DFT results

When the (111) surface of Ag (Fm-3m) is measured, the work function is 4.6 eV (fcc, (111) face, 300 K, UPS secondary electron cutoff). GGA-PBE predicts that face-centered cubic silver(111) surface (16.8 Å film) has a vacuum work function of 4.4 eV.

GGA-PBE predicts that tetragonal Fe₂NiO₁₂PtSr₄ [I4/mmm, no. 139] has a formation energy of -1.7 eV atom⁻¹.

HSE06@PBE gives tetragonal Li₃PS₂Se₂ [P4̄2₁m, no. 113] a calculated minimum direct band gap of 3.150 eV.

HSE gives a neutral S vacancy (next to 3 Cd and 3 Pb) in trigonal CdPb₂S₂Se [P3m1, no. 156] (24-atom cell) a calculated maximum gap around the Fermi energy of 0.797 eV and a calculated E_LUMO − E_HOMO of 0.546 eV.

GGA-PBEsol predicts that PbCd5SeS4Te [Cm] has a mixing energy relative to PbCd₅Se₅Te and PbCd₅S₅Te in the Cm structure of 3.136 meV atom⁻¹.

r²SCAN predicts that the (010) surface of Hf3Zr2N5 [Immm] (6.8 Å film) has a near-Fermi-level density of states (DOS, window half-width ≈ 0.2 eV) of 0.406 states/eV per atom.

r²SCAN predicts that a neutral N interstitial in monoclinic PdPt₃Si₄ [Pm, no. 6] (32-atom cell) has a near-Fermi-level density of states (DOS, window half-width ≈ 0.4 eV) of 0.209 states/eV per atom.

GGA-PBE gives tetragonal Ge₂LaO₈Ta [I4̄m2, no. 119] a bulk modulus K of 161 GPa.

PET-OMat-S+D3(BJ) (machine-learned potential) predicts that trigonal AlGaInN₃ [P3m1, no. 156] has a volume of 10 A^3/atom.

PET-OMat-S (machine-learned potential) gives monoclinic As₃Au₂ [C2/m, no. 12] a bulk modulus K of 62 GPa.

PBE+D3(BJ) predicts that an atomically thin sheet of trigonal nickel gallium sulfide [P3̄m1, no. 164] (1 layer) (remark: not the ground state) has a largest on-site spin moment of 1.277 μB.

rev-vdW-DF2 gives Sb substituting for W (site 2 of 2) in TaNbW2S8 [Pmm2] (1 in 4) (remark: doubtful: it includes the strain energy of another functional's geometry) a ΔE_sub of 4.6 eV.